Computed values

Task: estimate the DFT-PBE result for a slab model of the (10-10) surface of Al6C3SeS2 (~10 Å thick ({11-20} of the parent hexagonal lattice), outermost Al replaced by In).
Answer: electron affinity (EA) 3.5 eV

As measured, GeS (Pnma) has an electron affinity of 4.11 eV (photoemission ionisation energy minus band gap).
Task: estimate the DFT-PBEsol result for a sheet of orthorhombic GeS (Pnma) (3 layers).
Answer: electron affinity (EA) 3.6 eV

Q: What does DFT-HSE06 give for a nanosheet of ScSbSe2Te (#160) (1-layer) (remark: doubtful)?
A: The electron affinity (EA) is 4.6 eV.

Task: estimate the DFT-r2SCAN result for an In5GaAs6(010) slab (#8) (19.5 Å thick film).
Answer: electron affinity (EA) 4.5 eV